DFT results

Ba2MgCd (space group P4/mmm, tetragonal) by DFT-PBEsol => cell volume per atom 37 Å^3/atom
Li3TaO4 (space group C2/m, monoclinic) by r²SCAN+D3(BJ)-ATM => cell volume per atom 9 Å^3/atom; vs observed: Li3TaO4 (C2/c): volume 9.39 Å³/atom (diffraction)
K2GeI4 (space group Fmmm, orthorhombic) by PET-MAD-S 1.6+D3(BJ) (machine-learned potential) => cell volume per atom 42 Å^3/atom
NbVSb4 (space group Cm) by DFT-r2SCAN => cell volume per atom 22 Å^3/atom
Ru4Pd2Ni2Si7Ge (space group Cm, monoclinic) by DFT-PBEsol => cell volume per atom 13 Å^3/atom
orthorhombic SrCuO2 by DFT-PBEsol => cell volume per atom 14 Å^3/atom
AuSn4 (space group I41/a) by MACE-MPA-0 (machine-learned potential) => cell volume per atom 27 Å^3/atom; vs observed: AuSn4 (Aea2): volume 24.84 Å³/atom (diffraction)
UCuSb2 (space group P4/nmm, tetragonal) by SevenNet-l3i5 (machine-learned potential) => cell volume per atom 22 Å^3/atom